Simulation summary

VP2O7 (P21) / r2SCAN+U / cell volume per atom 12.6 Å^3/atom; vs measured: volume 12.38 Å³/atom (diffraction)
BaPdSi (barium palladium silicide) (P213) / PBEsol / ρ 6.20 g/cm^3 / electronic DOS g(E_F) 0.23 per eV per atom
Ta7Sb2O (I4/mmm) / r2SCAN / ρ 13.50 g/cm^3 / E_hull (compound itself excluded from the hull) 215 meV/atom / atomization energy per atom 6.72 eV atom⁻¹ / electronic DOS g(E_F) 0.45 per eV per atom
manganese diboride(301) surface (Pnma) / r2SCAN / E_surf 2.44 J m⁻²